Na2MgB4N4H20 (I41/a): calculated and measured properties

Volume: calculated: r2SCAN 8.7 Å³/atom | expt.: 9.09 Å³/atom (298 K, diffraction)